Cs2SnI6 (Fm-3m), -1% biaxial strain in the (110) plane
functional: MACE-MPA-0 (machine-learned potential)
remark: without LO-TO splitting
maximum zone-center phonon frequency (no LO-TO splitting): 149 cm^-1

Ti$_3$Mn$_3$Sn$_2$ (No. 187)
functional: PBE
cell volume per atom: 16.0 Å^3/atom

LaIrGe$_3$ (No. 107), under biaxial strain of +2% in the (001) plane
functional: LDA
cell volume per atom: 19.8 Å^3/atom

ordered InTe0.25Se0.25S0.5 (#156)
functional: PET-MAD-S 1.6+D3(BJ) (machine-learned potential)
frequency of the lowest Γ-point optical mode (negative values denote imaginary frequencies): 19.93 cm^-1

Na$_2$Co$_3$F$_8$ (No. 166)
functional: rev-vdW-DF2
magnetic moment per atom: 0.69 μB per atom

MnCoOS (No. 8), +2% strain applied along the [010] axis
functional: HSEsol
magnetic moment per atom: 0.00 μB per atom

Fe$_2$PBr (No. 99), FM ordering
functional: PBE+D3(BJ)
magnetic moment per atom: 1.10 μB per atom

HfGe$_2$Si$_3$N$_8$ (No. 5)
functional: PBEsol
electron band mass: 0.44 mₑ

TiVGe$_4$ (No. 22)
functional: PET-OMat-S (machine-learned potential)
Hill-averaged shear modulus G$_H$: 84.80 GPa
Hill-averaged Young's modulus: 206.5 GPa
VRH Poisson's ratio: 0.217
longitudinal wave speed c$_L$ in a polycrystal: 5.816 km/s
polycrystalline transverse sound velocity: 3.495 km/s
elastic-constant Debye temperature T$_D$: 461.4 K

SiGe (No. 194)
functional: PET-OMat-S (machine-learned potential)
cell volume per atom: 18.4 Å^3/atom

Cu$_3$P (No. 164)
functional: RPBE
average DOS within approximately ±0.2 eV of the Fermi level: 0.250 states/eV per atom

GeSi$_{13}$ (No. 146)
functional: GFN1-xTB (tight binding)
frequency of the lowest Γ-point optical mode (negative values denote imaginary frequencies): 112.8 cm^-1

Ge8SSe3Te4 (Pm)
functional: LDA
remark: doubtful: it includes the strain energy of another functional's geometry
enthalpy of formation: -0.09 eV atom⁻¹

Ga$_3$PAsSb (No. 156)
functional: PBE
remark: doubtful
average DOS within approximately ±0.2 eV of the Fermi level: 0.034 states/eV per atom

Al$_2$PAs (No. 160)
functional: PET-MAD-S 1.6 (machine-learned potential)
frequency of the lowest Γ-point optical mode (negative values denote imaginary frequencies): 91.40 cm^-1

RuCoSnAl (P4mm), -1% biaxial strain in the (001) plane
functional: PBE
cell volume per atom: 14.2 Å^3/atom

IrNiGeSi (No. 6)
functional: r2SCAN
calculated E$_g$: 0.00 eV

W$_3$MoGeSi$_7$ (No. 38), under biaxial strain of -3% in the (010) plane
functional: r2SCAN
calculated E$_g$: 0.00 eV

MoReS$_4$, isolated sheet
functional: PBE
frequency of the lowest Γ-point optical mode (negative values denote imaginary frequencies): 108.3 cm^-1

21R-SiC, under biaxial strain of +2.4% in the (0001) plane
functional: PBE
cell parameter a: 3.169 angstrom
c lattice constant: 52.91 angstrom
calculated density: 3.038 g/cc
average distance from each atom to its closest neighbor: 1.903 angstrom
minimum first-shell distance around Si: 1.901 angstrom
distance from silicon to the furthest atom in its first coordination sphere: 1.932 angstrom
measured: unstrained SiC (21R, R3m): a = 3.08, c = 52.89 Å; unstrained SiC (phase not stated): density 3.21 g/cm³ (platelets)

Si clathrate VIII, +1.2% strain applied along the [001] axis
functional: LDA
cell volume per atom: 21.8 Å^3/atom
measured: unstrained Si (Fd-3m): volume 20.02 Å³/atom (298 K, diffraction)

Mo$_3$Mn$_3$IrAu (No. 6)
functional: PET-OMat-S (machine-learned potential)
remark: without LO-TO splitting
maximum zone-center phonon frequency (no LO-TO splitting): 257 cm^-1

defect chalcopyrite CdAl$_2$S$_4$ (No. 82), at a pressure of 2 GPa
functional: PBEsol
remark: doubtful
hole conductivity effective mass (directional harmonic mean): 0.572 mₑ

AgZn$_2$GaO$_4$ (No. 10)
functional: PBEsol
enthalpy of formation: -1.24 eV atom⁻¹

Ca2TiVO6 (P4/mmm)
functional: PBE
remark: doubtful
magnetic moment per atom: 0.06 μB per atom

CdAl$_2$Te$_4$ (No. 227)
functional: PBE
electron band mass: 0.05 mₑ

α-quartz SiO$_2$ (No. 154), +1% strain applied along the [0001] axis
functional: PBE
E$_{strain}$: 0.248 meV atom⁻¹
uniaxial normal stress (compression negative): 0.903 GPa

Ba$_2$TiTaO$_6$ (No. 225)
functional: MACE-MPA-0 (machine-learned potential)
cell volume per atom: 13.8 Å^3/atom

TlAlF4 (I4/mcm), -0.75% biaxial strain in the (110) plane
functional: PBEsol
cell volume per atom: 13.6 Å^3/atom
measured: unstrained TlAlF4 (I4/mcm): volume 14.11 Å³/atom (diffraction)

SnSi$_6$Ge$_7$ (No. 146)
functional: PET-OMat-S (machine-learned potential)
elastic tensor component C$_{44}$: 42.73 GPa
VRH Poisson's ratio: 0.213
Vickers hardness (empirical model): 7.197 GPa
longitudinal wave speed c$_L$ in a polycrystal: 5.631 km/s
polycrystalline transverse sound velocity: 3.398 km/s
elastic-constant Debye temperature T$_D$: 394.1 K

K$_4$Na$_2$Mn$_2$O$_7$ (No. 14)
functional: PBE+U
cell parameter a: 6.284 angstrom
b: 9.243 angstrom
c lattice constant: 10.51 angstrom
conventional-cell β: 119.7 deg

ErCo8Al3 (P3m1)
functional: PBE
remark: 4f levels left out
calculated band gap on the k-point mesh, which may exceed the true gap (0 if below 0.1 eV): 0.00 eV